DFT results

crystal & symmetry & case & observed & functional & result \\
\hline
intermetallic Ni2NbAl & Fm-3m & - & - & r2SCAN0 & magnetic moment 0.0 μB per atom \\
hexagonal close-packed thulium & - & - & C33 = 81.5 GPa (ultrasonic velocities at room temperature), C44 = 28.2 GPa (ultrasonic velocities at room temperature) & PBE+D3 & elastic constant C33 96.8 GPa; elastic constant C44 31.8 GPa; elastic constant C66 32.1 GPa \\
CrB-type niobium monoboride & Cmcm & - & - & revPBE & formation energy -0.8 eV per atom \\
CsCl-type caesium bromide & - & r2SCAN+rVV10 optimized structure & band gap = 7.18 eV & G0W0@r2SCAN & calculated band gap 7.4 eV \\
bismuth zinc oxyborate & Pba2 & at the r²SCAN equilibrium geometry & Bi2ZnB2O7 (phase not stated): band gap = 3.03 eV & G0W0@r2SCAN, plus r2SCAN's shift by spin-orbit coupling & calculated band gap 4.1 eV \\
TiRh3 & Pm-3m & - & volume = 13.96 Å³/atom (diffraction) & AM05 & volume 14 Å³ per atom \\
cesium indium chloride (CsInCl3) & I4/m & r2SCAN+rVV10 optimized structure & optical gap = 3.0 eV (charge-ordered distorted double perovskite, 300 K, optical absorbance) & r2SCAN0 & calculated least direct gap 3.53 eV \\
iodargyrite (silver monoiodide) & - & - & band gap = 2.8 eV & HSE06 hybrid DFT & calculated least direct gap 2.52 eV \\